First-principles data

Crystal & Symmetry & Case & observed & Method & Remark & Computed direct band gap [eV] \\
\hline
Cs2Ag4Cl4IBr & Pm & - & - & PBE+D3(BJ) & - & 2.352 \\
zinc silicon nitride & P3m1 & +0.75% (0001) biaxial strain & - & GW (G0W0@PBE) & - & 1.889 \\
SiGe & P3m1 & at a pressure of 4 GPa & - & DFT-LDA & - & 0.778 \\
zirconium titanate & P2/c & - & ZrTiO4 (alloy, Pbcn): band gap 3.65 eV (diffuse reflectance at room temperature) & DFT (PBEsol) & - & 2.823 \\
aluminum arsenide & - & -3% (001) biaxial strain & unstrained AlAs (F-43m): smallest direct gap 3.02 eV (300 K) & PBE+D3 & - & 2.130 \\
gallium(II) sulfide & - & sheet & - & HSEsol & - & 3.770 \\
Ga3AlPAs3 & Cm & - & - & HSE06@PBE & - & 1.412 \\
ZnGaAlO4 & Imma & +1.2% biaxial strain in the (001) plane & - & DFT (PBEsol) & - & 3.132 \\
orthorhombic germanium monosulfide & - & -2.4% (100) biaxial strain & unstrained GeS (Pnma): smallest direct gap 1.6 eV (single crystal, room-temperature absorption) & HSE06@PBE & - & 1.303 \\
GaAl2Sb3 & Imm2 & - & - & GW (G0W0@PBE) & - & 1.649 \\
SnMgSe2 & P4mm & - & - & HSE06@PBE & - & 1.263 \\
NaCl-type lithium hydride & - & +5.4% shear, axes [110] and [001] & - & GW (G0W0@PBE) & - & 4.819 \\
CsRbSn2Br6 & P4/mmm & +3% biaxial strain in the (100) plane & - & HSE06@PBE & - & 1.150 \\
willemite-II silicon nitride & I-43d & - & Si3N4 (Fd-3m): band gap 5.05 eV & HSE06@PBE & - & 5.737 \\
Sr2SnZrO6 & P4/mmm & - & - & HSE06@PBE & - & 5.553 \\
Li3CuB4C4 & P2/m & uniaxial strain ∥ [001]: -1.5% & - & PBEsol0 & doubtful: the step to a band edge, which was taken from another method's bands, may not hold here & 1.389 \\
Ga2AlP3 & P3m1 & - & - & HSE06@PBE & - & 2.232 \\
SnGe2SiO8 & C2/m & - & - & HSE06@PBE & - & 4.121 \\
InVO4 & Cmmm & - & - & DFT-LDA & - & 0.499 \\
MgAl2SiO6 & P-6m2 & at a pressure of 3 GPa & - & HSE06@PBE & - & 3.350 \\
Pb2SnTiO6 & P4/mmm & - & - & r2SCAN meta-GGA & - & 2.678 \\
LiBiCl4 & - & sheet & - & HSE06 hybrid DFT & - & 4.150 \\
BaSnP2O8 & C2/m & uniaxial strain ∥ [010]: -3% & unstrained BaSnP2O8 (C2/m): optical gap 3.65 eV (UV absorption edge, UV-Vis absorption) & vdW-DF-C09 & - & 3.538 \\
BaSnO2 & P4/nmm & in the PbSnO2 lattice & - & rev-vdW-DF2 & - & 1.564 \\